First-principles data

indium gallium selenide InGaSe2 (space group R3m)
functional: PET-OMat-S+D3(BJ) (machine-learned potential)
lowest ω_opt(Γ) (< 0 if imaginary): 42.62 cm-1

CsMnI3 (space group P63/mmc), -1.2% biaxial strain in the (0001) plane
functional: PBE+U
net magnetic moment μ: 0.00 μB/atom

ZnBiSbTe4, 2D sheet
functional: GGA-PBE
E_vac − E_CBM: 4.34 eV

FeCoPt (space group C2/m), +3% biaxial strain in the (100) plane
functional: GGA-PBEsol
remark: doubtful
strain-induced change in total energy: 25.78 meV atom⁻¹

SnSi5 (space group I-4m2)
functional: LDA
G_H: 56.22 GPa
Young's modulus (Voigt–Reuss–Hill average): 138.2 GPa
single-crystal elastic constant C11: 168.6 GPa
single-crystal elastic constant C12: 30.90 GPa
single-crystal elastic constant C13: 56.46 GPa

manganese selenide (space group R-3m), (0001) biaxial strain, ε = +0.75%
functional: GGA-PBEsol
highest spin moment of any atom: 4.088 μB

VMo3Se5Te3 (space group P3m1)
functional: GGA-PBE
remark: doubtful: it includes the strain energy of another functional's geometry
formation enthalpy: -0.49 eV/atom

molybdenum titanium vanadium nitride MoTi3V2N6 (space group Pmm2)
functional: GFN1-xTB (tight binding)
remark: doubtful: it relaxed to a cell whose proportions differ from the given one's by over 8%
mean atomic volume: 8.3 Å³ per atom

tungsten phosphide (space group P6_3/mmc)
functional: PET-OMat-S (machine-learned potential)
formation enthalpy: 0.28 eV/atom

hafnium(IV) nitride (space group I-43d)
functional: HSE06@PBE
calculated VBM–CBM gap: 2.99 eV
measured: Hf3N4 (cubic (c-Hf3N4), I-43d): band gap = 1.8 eV

AlB2-type niobium diboride
functional: r²SCAN+rVV10
N(E) within ~0.2 eV of E_F: 0.323 states/eV per atom
average band velocity magnitude at E_F: 8.495 10⁵ m/s
G_H: 204.0 GPa
Young's modulus (Voigt–Reuss–Hill average): 498.6 GPa
single-crystal elastic constant C11: 603.7 GPa
single-crystal elastic constant C12: 132.0 GPa
measured: Young's modulus = 630 GPa

SnGeO2 (space group Cm)
functional: rev-vdW-DF2
mean atomic volume: 16.6 Å³ per atom

lithium bromide (space group Fm-3m), at the lattice parameters of LiCl
functional: GGA-PBE
calculated VBM–CBM gap: 5.71 eV
measured: unstrained LiBr (NaCl structure, Fm-3m): band gap = 7.95 eV

barium cobalt niobium oxide Ba3CoNbO7 (space group Aea2)
functional: r²SCAN
highest spin moment of any atom: 2.850 μB

titanium vanadium oxide Ti3VO6 (space group Pm), +1% strain applied along the [010] axis
functional: GGA-PBEsol
net magnetic moment μ: 0.01 μB/atom

Al5Ga3Te4Se4, sheet
functional: GGA-PBE
remark: doubtful
E_vac − E_CBM: 3.75 eV

LuAlO3 (space group P63/mmc), -1.5% biaxial strain in the (10-10) plane, other dimensions held
functional: r²SCAN
average nearest-neighbour interatomic distance: 1.902 angstrom
shortest Al–neighbor distance in the first coordination shell: 1.796 angstrom
distance from Al to its farthest first-shell neighbor: 1.944 angstrom

tin vanadium molybdenum selenide SnVMoSe6 (space group P3m1)
functional: rev-vdW-DF2
net magnetic moment μ: 0.12 μB/atom

indium gallium arsenide InGaAs2 (space group P3m1)
functional: PET-OMat-S (machine-learned potential)
formation enthalpy: -0.25 eV/atom

lead metavanadate (space group Pnma)
functional: HSE06
calculated VBM–CBM gap: 3.18 eV
measured: band gap = 2.6 eV

ruthenium niobium nitride Ru2Nb3N5 (space group R-3m)
functional: PET-OMAD-S (machine-learned potential)
mean atomic volume: 10.1 Å³ per atom

cesium lithium indium bromide Cs2LiInBr6 (space group Fm-3m)
functional: r²SCAN+D3(BJ)
calculated E_g^dir: 2.080 eV

Pt2Pd3Ge2Si3 (space group P3m1)
functional: WC
remark: doubtful: it includes the strain energy of another functional's geometry
formation enthalpy: -0.20 eV/atom

Ta3S4 (space group P63/m)
functional: r²SCAN
remark: doubtful
N(E) within ~0.4 eV of E_F: 0.331 states/eV per atom

strontium niobium carbide SrNb2C2 (space group P2/m)
functional: r²SCAN
formation enthalpy: -0.03 eV/atom

ZnIn2SiO6 (space group R-3)
functional: LDA
m_e*: 0.21 m0

platinum palladium tin silicide PtPdSnSi (space group Pmc2_1), (010) biaxial strain, ε = -1.5%
functional: GGA-PBEsol
distance from Pt to its farthest first-shell neighbor: 2.958 angstrom
strain perpendicular to the (010) plane: 1.841 %

ZrTiNbN3 (space group Imm2), -0.75% uniaxial strain along [100]
functional: PET-OMAD-S (machine-learned potential)
mean atomic volume: 10.5 Å³ per atom

HfZrSi2O8 (space group I-4m2)
functional: PW91
calculated VBM–CBM gap: 4.82 eV

Cd2Ge2N3Br3 (space group R3)
functional: r²SCAN
remark: doubtful: the gap is so narrow that the bands may be crossed or inverted
calculated VBM–CBM gap: 0.04 eV

intermetallic PtNiAl3 (space group P3m1), under an applied pressure of 8 GPa
functional: TPSS
N(E) within ~0.2 eV of E_F: 0.207 states/eV per atom

calcium mercury antimonide Ca2HgSb (space group Fm-3m)
functional: GGA-PBEsol
N(E) within ~0.2 eV of E_F: 0.749 states/eV per atom
average band velocity magnitude at E_F: 5.678 10⁵ m/s
G_H: 13.72 GPa
Young's modulus (Voigt–Reuss–Hill average): 36.99 GPa
single-crystal elastic constant C11: 49.93 GPa
single-crystal elastic constant C12: 35.93 GPa